First-principles data

SevenNet-0 (machine-learned potential) gives HfTa2Nb3N6 [Cm] (remark: doubtful: the cell and its end members may not have kept one structure) an energy of mixing ΔE_mix (reference states: HfNb5N6 and HfTa5N6, both in space group C2/m) of 1.645 meV/atom.

GGA-PBE gives the (010) PdNiGeSi surface [P2_1/m] (5.2 Å thick film) an average DOS within approximately ±0.2 eV of the Fermi level of 0.414 states/eV per atom.

HSE06@PBE gives ordered Si2.5Ge0.5N4 [R-3m] a calculated energy band gap of 3.6 eV.

PET-OMat-S (machine-learned potential) predicts that the (11-20) L11 NiCu surface [R-3m] (4.9 Å thick film) has a γ_surf of 2.2 J/m².

GGA-PBE predicts that diamond cubic Si [Fd-3m] has an average volume per atom of 20 Å^3/atom. In the lab, Si (Fd-3m) shows a volume of 20.02 Å³/atom (diffraction).

GGA-PBE predicts that CdInGaSe4 [I-4] has a volumetric mass density of 5.125 g/cc, a mean nearest-neighbour distance of 2.516 Å, an a of 5.858 Å, a cell parameter along the c axis of 11.57 Å, a mean nearest-neighbour (NN) distance of gallium for a coordination number of 4 of 2.456 Å and a mean nearest-neighbour (NN) distance of indium for a coordination number of 4 of 2.641 Å.

PET-OMAD-S (machine-learned potential) predicts that ordered Ge0.5SiSn0.5C [I-4m2] has an average volume per atom of 15 Å^3/atom.

GGA-PBEsol predicts that the (11-20) TaNbC surface [P3m1] (4.7 Å thick film) has a γ_surf of 3.5 J/m².

r²SCAN gives neutral V_Hg in ordered Hg0.5Zn0.5S [P3m1] (36-atom supercell, referenced to the pure elements) a defect formation energy of 2.3 eV.

GGA-PBE predicts that the (11-20) HfMoN2 surface [P-6m2] (8.9 Å thick film) has an average DOS within approximately ±0.2 eV of the Fermi level of 0.458 states/eV per atom.

GGA-PBEsol gives Sn_In (site 2 of 2) in ordered Sc0.4In0.4Al0.2N [R3m] (25% Sn substitution) an a of 3.164 Å, a cell parameter along the c axis of 38.92 Å, an average distance from the dopant site to its 6 nearest neighbors of 2.256 Å and a relative change in mean atomic volume of 0.704 %.

GGA-PBEsol gives Hg_Cu (site 1 of 2) in ordered CuIn0.25Ga0.75O2 [P2/m] (substitution level 1/8) a substitution energy E_sub of 1.4 eV.

GGA-PBEsol gives molybdenum diboride (MoB2) [P6_3/mmc] an a of 2.907 Å, a cell parameter along the c axis of 7.700 Å, a volumetric mass density of 6.931 g/cc, a mean nearest-neighbour distance of 1.944 Å and a minimum interatomic distance of 1.795 Å. In the lab, MoB2 (phase not stated) shows a density of 7.988 g/cm³ (X-ray density).

GGA-PBEsol predicts that the (110) Co3Ni surface [P4/mmm] (5.2 Å thick film) has a WF of 4.9 eV.

r²SCAN+rVV10 predicts that ordered In0.75Ga0.25Te0.25Se0.75 [P3m1] (remark: doubtful: it includes the strain energy of another functional's geometry) has a formation energy of -0.6 eV/atom.

r²SCAN predicts that Cd substituting for Ga in Ga2Al3Sb5 [C2] (1 in 6) (remark: doubtful) has a substitution energy E_sub of 0.7 eV.

GGA-PBE predicts that Ta2NbVO10 [Pm] has a calculated energy band gap of 1.6 eV.

PET-OMAD-S (machine-learned potential) gives a neutral S vacancy (site 3 of 4) in NbW3S8 [P-6m2] (36-atom cell, from the pure elements) (remark: doubtful: it includes the strain energy of another functional's geometry) a defect formation energy of 3.4 eV.

DFT-LDA gives AgReO4 [I41/a] (remark: doubtful: it includes the strain energy of another functional's geometry) a formation energy of -1.5 eV/atom. Measurements on it find a formation enthalpy of -735.8 kJ/mol (evaluated thermochemical data).

r²SCAN gives Au_Pt in damiaoite (PtIn2) (substitution level 1/8) a substitution energy E_sub of 0.8 eV.

rSCAN predicts that Bi substituting for Si in Y5Si3 [P63/mcm] (16.7% Bi) has an average DOS within approximately ±0.4 eV of the Fermi level of 0.591 states/eV per atom.

GGA-PBEsol predicts that the (11-20) surface of LaH2F [P6/mmm] (4.1 Å film) has an IP of 4.8 eV.

PET-MAD-S 1.6 (machine-learned potential) gives a two-dimensional structure of Pt3Se4S2 a formation energy of -0.4 eV/atom.

PBE+D3(BJ) gives a two-dimensional structure of tantalum disulphide (TaS2) [R-3m] (2 ML) a mean nearest-neighbour distance of 2.469 Å, a thickness between the outermost atoms of 9.049 Å and an average interlayer spacing of 5.954 Å.